First-principles data

Formula & Symmetry & System & Theory & Remark & Result & lab value \\
\hline
wurtzite copper(I) chloride & P6_3mc & +1% [1-100] uniaxial strain & GFN1-xTB (tight binding) & without LO-TO splitting & highest Γ-point phonon frequency 255 1/cm & unstrained CuCl (F-43m): highest zone-centre phonon = 166 cm⁻¹ (4.2 K, inelastic neutron scattering) \\
Ga2AlP3 & P3m1 & biaxially strained by -1% in the (0001) plane & GGA-PBEsol & - & out-of-plane strain normal to (0001) 0.511 % & - \\